Simulation summary

Calculations on chalcopyrite-type ZGP with BEEF-vdW yield a lattice constant a of 5.524 Å and a length of lattice vector c of 10.874 Å. When it is measured, a = 5.465, c = 10.709 Å (single crystal, as-grown, stoichiometric melt, X-ray diffraction).
With vdW-DF3-opt2, we obtain for InCl3 (space group C2/m) a lattice constant a of 6.427 Å, a b lattice parameter of 11.117 Å, a length of lattice vector c of 6.249 Å and a lattice angle β of 109.66 °. Experiment gives InCl3 (C2/m) a = 6.415, b = 11.09, c = 6.292 Å (229.99 K, X-ray diffraction, on the paper's own axes).